{"compound": "B3As2Sb", "space_group": "P3m1", "method": "DFT (PBEsol)", "lowest zone-centre optic mode frequency (negative when imaginary) [1/cm]": 98.32, "lattice thermal conductivity at 300 K, averaged over x, y and z [W/(m·K)]": 322.2, "in-plane (⊥ c) lattice thermal conductivity at 300 K [W/(m·K)]": 394.3, "c-axis lattice thermal conductivity at 300 K [W/(m·K)]": 178.1, "mean κ_lat of the monoisotopic crystal at T = 300 K [W/(m·K)]": 384.2}
{"compound": "rhombohedral Pb2CdSn2S5", "space_group": "R-3m, rhombohedral", "method": "PET-OMat-S (machine-learned potential)", "lowest zone-centre optic mode frequency (negative when imaginary) [1/cm]": 29.95}
{"compound": "orthorhombic ZrMo5", "space_group": "Cmmm, orthorhombic", "method": "DFT (PBEsol)", "isotropic aggregate VP [km/s]": 6.119, "polycrystalline shear wave velocity [km/s]": 3.162, "Debye temperature from elastic constants [K]": 417.6}
{"compound": "ScTeH", "space_group": "P-6m2", "method": "hybrid DFT (HSE06)", "lowest zone-centre optic mode frequency (negative when imaginary) [1/cm]": 211.9}
{"compound": "monoclinic InSi3C3N", "space_group": "Pm, monoclinic", "method": "mBJ", "direction-averaged hole mass mh (harmonic mean) [m0]": 1.587}
{"compound": "monoclinic Ca2LuWO6", "space_group": "C2/m, monoclinic", "method": "PET-OMAD-S (machine-learned potential)", "Hill shear modulus [GPa]": 39.16, "Young's modulus E in the Hill approximation [GPa]": 107.6, "Poisson's ratio νH in the Hill approximation": 0.374, "isotropic aggregate VP [km/s]": 5.281, "polycrystalline shear wave velocity [km/s]": 2.370, "Debye temperature from elastic constants [K]": 340.8}
{"compound": "α-Ti", "space_group": "P63/mmc", "lab value": "volume 17.66 Å³/atom (diffraction)", "method": "DFT-LDA", "average volume per atom [Å³/atom]": 16.0}
{"compound": "tetragonal Mo2RuNi", "space_group": "P4/mmm, tetragonal", "method": "DFT-LDA", "average volume per atom [Å³/atom]": 13.3}
{"compound": "zinc-blende BP", "space_group": "F-43m", "system": "+4.5% shear strain between [001] and [110]", "method": "rSCAN", "strain-induced change in total energy [meV per atom]": 14.63, "shear component of the stress tensor [GPa]": 8.946}
{"compound": "monoclinic La2ZnHgHf2As6", "space_group": "Pm, monoclinic", "method": "PET-OMat-S (machine-learned potential)", "Debye temperature from elastic constants [K]": 248.1}
{"compound": "ZnTe", "space_group": "F-43m", "system": "+1.6% uniaxial strain along [111]", "lab value": "unstrained ZnTe (F-43m): volume 28.08 Å³/atom (diffraction)", "method": "PET-MAD-S 1.6 (machine-learned potential)", "average volume per atom [Å³/atom]": 28.8}
{"compound": "rhombohedral Y2InO", "space_group": "R-3m, rhombohedral", "method": "LAK", "formation energy from the elements [eV/atom]": -1.74}
{"compound": "monoclinic Nb2Ta", "space_group": "C2/m, monoclinic", "method": "DFT-LDA", "average volume per atom [Å³/atom]": 17.2}
{"compound": "HfAg5", "space_group": "P4/mmm", "method": "MACE-MPA-0 (machine-learned potential)", "lowest zone-centre optic mode frequency (negative when imaginary) [1/cm]": 53.29}
{"compound": "TiAl3-type Pd3In", "space_group": "I4/mmm, tetragonal", "system": "P = 7.5 GPa", "method": "hybrid DFT (HSE06)", "remark": "without LO-TO splitting", "highest-frequency Γ mode without LO–TO splitting [1/cm]": 222}
{"compound": "cubic LaRu", "space_group": "Pm-3m, cubic", "system": "at the lattice parameters of YRu", "method": "HSEsol+SOC", "electronic DOS in a window of about ±0.2 eV centered on the Fermi energy [states/eV per atom]": 0.530, "average vF [10⁵ m/s]": 7.677}